Benchmark for C5H12N2O (C2/c)

Volume: calculated: r2SCAN+rVV10 7.49 Å³/atom | measured: 8.28 Å³/atom (200 K, diffraction)